compound, space group, system, method, remark, result, experimental value
Sc3BiSeTe5, Cm, -1% biaxial strain in the (100) plane, HSE, -, calculated smallest direct gap 1.370 eV, -
quartz-type GeO₂, -, uniaxial [11̄00] strain of +1.6%, r²SCAN, -, static dielectric constant 5.9, "unstrained GeO2 (P42/mnm): static permittivity 14.5 (single crystal, in the basal plane, infrared reflectance)"
ordered Al₀.₅In₀.₅P₀.₅As₀.₂₅Sb₀.₂₅, "P1, No. 1", -, PET-OMat-S (machine-learned potential), -, volume 26.2 Å³/atom, -
Sc2Zr2CoNiZn2, I4mm, -, r²SCAN, -, density 6.331 g/cm³; mean distance to the nearest neighbour 2.748 Å; lattice constant a 4.559 Å; lattice constant c 13.14 Å; mean distance from Co to its 8 nearest neighbours 2.756 Å; mean distance from Ni to its 8 nearest neighbours 2.753 Å, -
MgHg6Te7, R3m, -1.6% uniaxial strain along [0001], GGA-PBEsol, -, lowest optical phonon at the zone centre (negative if imaginary) 12.65 cm⁻¹, -
ScGeSb, P4/nmm, -, HSE, -, calculated band gap 0.00 eV, -
ordered Ga₀.₅Al₀.₅As₀.₂₅Sb₀.₇₅, "P3m1, No. 156", (112̄0) plane strained biaxially by +2%, GGA-PBEsol, -, "density of states within about 0.2 eV of the Fermi level 0.029 states/eV per atom; energy relative to the unstrained cell 7.614 meV/atom; mean in-plane stress, positive in tension 2.203 GPa", -
Ti₂Ru₃Ga intermetallic, "P4/mmm, No. 123", -, DFT-LDA, doubtful, density of states within about 0.2 eV of the Fermi level 0.462 states/eV per atom, -
Mg₅Y intermetallic, "P4/mmm, No. 123", -, r²SCAN+SOC, -, volume 24.1 Å³/atom, -
TeSe₂, "C2/m, No. 12", uniaxial [001] strain of -1%, r²SCAN+D4, -, calculated smallest direct gap 0.938 eV, -
zircon-type VGdO₄, -, -, HSE, -, lowest optical phonon at the zone centre (negative if imaginary) 101.7 cm⁻¹, -
MgSiO₃ post-perovskite, -, -, HSE06+BSE, -, binding energy of the lowest direct exciton 0.588 eV; energy of the lowest bright exciton 6.450 eV; refractive index at 589 nm with excitons 1.775, "MgSiO3 (enstatite): refractive index 1.66 (at 589 nm, single listed value)"
SrCuPtSn₂ intermetallic, "I4̄m2, No. 119", -, r²SCAN, -, calculated band gap 0.00 eV, -
4H-SiC, P63mc, +4.5% shear strain between [0001] and [1-100], HSE06+BSE, -, refractive index at 589 nm with excitons 2.664, "unstrained SiC (4H, P63mc): refractive index 2.7 (298 K)"
C49 TiSi2, Cmcm, -, r²SCAN+SOC, -, volume 14.2 Å³/atom, TiSi2 (Fddd): volume 14.14 Å³/atom (diffraction)
Y2TiInN, P4/mmm, -, r²SCAN+rVV10, -, net magnetic moment 0.36 μB/atom, -
Pd₃Pt₃Ag₂ intermetallic, "C2/m, No. 12", -, GGA-PBEsol, -, volume 15.1 Å³/atom, -
Sb₂OSe₂, "Cmc2₁, No. 36", -, vdW-DF2, -, mean electron effective mass 0.30 m_e, -
Cs2SiClBr5, I4mm, -, PET-OMAD-S+D3(BJ) (machine-learned potential), -, bulk modulus 16 GPa, -
CaCu₂GaAl intermetallic, "I4̄m2, No. 119", -, PET-OMAD-S (machine-learned potential), -, elastic constant C44 37.94 GPa; Poisson's ratio (Hill average) 0.315; longitudinal speed of sound in a polycrystal 4.755 km/s; transverse speed of sound in a polycrystal 2.471 km/s; elastic Debye temperature 318.8 K, -
AgLaZnIn₂ intermetallic, "I4mm, No. 107", with the lattice vectors of MgLaZnIn₂, r²SCAN, -, resistivity from phonons at 300 K (in the basal plane) 21.31 μΩ cm; resistivity from phonons at 300 K (along c) 34.89 μΩ cm; electron-phonon coupling constant λ 0.506; electrons' mean free path at 300 K 6.389 nm, -
LiRuBr4, I-4, -, r²SCAN+rVV10, "doubtful: a missing or small moment may come from starting with too little spin, or none", net magnetic moment 0.17 μB/atom, -
FeAu2Rh, I-4m2, at 4 GPa, HSE, -, net magnetic moment 1.11 μB/atom, -
Ga2AlP2As, P-3m1, at 3 GPa, HSE, -, calculated band gap 0.00 eV, -
CsSrTlCl₆ (cesium strontium thallium chloride), "P312, No. 149", -, HSE12, -, calculated band gap 4.22 eV, -
AgCuGeS₂Te, "Cm, No. 8", (010) plane strained biaxially by +3%, r²SCAN, -, longest distance from Ge to its first shell of neighbours 2.266 Å; strain normal to the (010) plane -2.112 %, -
NbBaP₂O₈, "C2/m, No. 12", -, HSE, -, shear modulus (Hill average) 34.27 GPa; Young's modulus (Hill average) 87.59 GPa; Poisson's ratio (Hill average) 0.278; longitudinal speed of sound in a polycrystal 5.322 km/s; transverse speed of sound in a polycrystal 2.952 km/s; elastic Debye temperature 398.9 K, -
TiCuAl intermetallic, "P6₃/mmc, No. 194", -, GGA-PBEsol, -, lowest optical phonon at the zone centre (negative if imaginary) 98.96 cm⁻¹; resistivity from phonons at 300 K (in the basal plane) 108.0 μΩ cm; resistivity from phonons at 300 K (along c) 21.52 μΩ cm; electron-phonon coupling constant λ 0.626; electrons' mean free path at 300 K 2.122 nm, -
HgPb₃S₃Te, "Pmm2, No. 25", -, r²SCAN, -, volume 28.5 Å³/atom, -
ordered TlI₀.₅Cl₀.₅, "Amm2, No. 38", (001) plane strained biaxially by +0.5%, DFT-LDA, -, volume 31.8 Å³/atom, -
KY₂NbO₆ (potassium yttrium niobium oxide), "R3, No. 146", -, GGA-PBEsol, -, volume 14.4 Å³/atom, -
LaMgNO, "P4/mmm, No. 123", -, GGA-PBEsol, without LO-TO splitting, highest zone-center phonon frequency 483 cm-1, -